Computed values

Crystal  Symmetry  Case  Theory  Magnetic moment [μB per atom]  measured
Fe2B  I4/mcm  (101) surface, 6.3 Å film  DFT (LDA)  1.05  -
PtFe  -  (110) film, about 8 Å thick  WC  1.73  -
orthorhombic CoFe  Imma  -  DFT-PBEsol  2.17  Fe0.5Co0.5 (Pm-3m): saturation moment per atom 2.42 μB (magnetization)
Fe  -  film with its surfaces parallel to the (111) planes, thickness of about 8 Å, with substitution of the outermost Fe by Mn  DFT-PBE  2.81  -
cubic VPtSi  F-43m  (110) face, slab thickness = 4.1 Å  DFT (LDA)  0.34  -
tetragonal MnFePdNi  P4mm  -  DFT-r2SCAN  1.99  -
tetragonal FeTe  P4/nmm  atomically thin sheet, 4 layers thick  rev-vdW-DF2  0.98  -
monoclinic MoRu2IrO8  Pm  -  MS2  0.09  -